Benchmark for KSi2P3 (C2/c)

Volume
- calculated, DFT (LDA): 21.49 Å³/atom
- calculated, r2SCAN-L: 22.44 Å³/atom
- calculated, revPBE: 23.76 Å³/atom
- calculated, r2SCAN+D4: 22.31 Å³/atom
- calculated, PBE0: 22.67 Å³/atom
- calculated, vdW-DF3-opt2: 22.32 Å³/atom
- calculated, DFT-r2SCAN: 22.6 Å³/atom
- calculated, BEEF-vdW: 23.1 Å³/atom
- calculated, r2SCAN+D3: 22.13 Å³/atom
- calculated, DFT-HSE06: 22.61 Å³/atom
- calculated, DFT-PBEsol: 22.22 Å³/atom
- calculated, MS2: 22.53 Å³/atom
- calculated, DFT-PBE: 23.07 Å³/atom
- calculated, PBE+D3: 21.99 Å³/atom
- lab: 22.44 Å³/atom (296 K, diffraction)